DFT results

[PBEsol] zincblende copper(I) bromide: speed of sound (longitudinal, polycrystalline) = 3.603 km/s, polycrystalline transverse sound velocity = 1.501 km/s, Debye temperature derived from elastic moduli = 180.9 K [experimental value: longitudinal speed of sound 3.33 km/s (single crystal, low temperature, resonant Brillouin scattering), Debye temperature 207 K (300 K)]
[PBEsol] monoclinic Ga3AlAs3Sb in No. 8: speed of sound (longitudinal, polycrystalline) = 4.838 km/s, polycrystalline transverse sound velocity = 2.761 km/s, Debye temperature derived from elastic moduli = 315.1 K
[PBE] monoclinic Zr2O2TeS in No. 4: speed of sound (longitudinal, polycrystalline) = 5.285 km/s, polycrystalline transverse sound velocity = 2.603 km/s, Debye temperature derived from elastic moduli = 336.1 K
[PBEsol] cubic ordered K0.75Rb0.25H in No. 221: speed of sound (longitudinal, polycrystalline) = 3.900 km/s, polycrystalline transverse sound velocity = 2.382 km/s, Debye temperature derived from elastic moduli = 274.9 K
[GFN1-xTB (tight binding)] monoclinic ordered Sn0.625Ge0.125Si0.25 in No. 8: speed of sound (longitudinal, polycrystalline) = 4.056 km/s, polycrystalline transverse sound velocity = 1.927 km/s, Debye temperature derived from elastic moduli = 209.8 K
[PET-MAD-S 1.6+D3(BJ) (machine-learned potential)] In2Ga2P2SbAs in Pm: speed of sound (longitudinal, polycrystalline) = 4.541 km/s, polycrystalline transverse sound velocity = 2.524 km/s, Debye temperature derived from elastic moduli = 285.4 K
[PBE] half-Heusler lithium zinc phosphide: speed of sound (longitudinal, polycrystalline) = 6.044 km/s, polycrystalline transverse sound velocity = 3.760 km/s, Debye temperature derived from elastic moduli = 491.5 K
[PBEsol] rocksalt sodium chloride in No. 225: speed of sound (longitudinal, polycrystalline) = 4.641 km/s, polycrystalline transverse sound velocity = 2.655 km/s, Debye temperature derived from elastic moduli = 314.0 K [experimental value: longitudinal speed of sound 4.6 km/s (halite), transverse speed of sound 2.58 km/s (halite), Debye temperature 321 K (0 K)]
[PBE] monoclinic Al2InGa3N6 in No. 12: speed of sound (longitudinal, polycrystalline) = 7.529 km/s, polycrystalline transverse sound velocity = 4.279 km/s, Debye temperature derived from elastic moduli = 659.5 K
[optB88-vdW] cubic gallium nitride: speed of sound (longitudinal, polycrystalline) = 7.039 km/s, polycrystalline transverse sound velocity = 4.059 km/s, Debye temperature derived from elastic moduli = 588.1 K [experimental value: GaN (P63mc): longitudinal speed of sound 7.8 km/s (from the single-crystal elastic constants), transverse speed of sound 4.444 km/s (single crystal, average of measured single-crystal elastic constants), Debye temperature 600 K (298 K)]
[BLYP] half-Heusler lithium zinc arsenide in No. 216: speed of sound (longitudinal, polycrystalline) = 4.623 km/s, polycrystalline transverse sound velocity = 2.833 km/s, Debye temperature derived from elastic moduli = 350.2 K
[GFN1-xTB (tight binding)] trigonal ordered AlAs0.125P0.875 in No. 156: speed of sound (longitudinal, polycrystalline) = 6.912 km/s, polycrystalline transverse sound velocity = 3.843 km/s, Debye temperature derived from elastic moduli = 458.6 K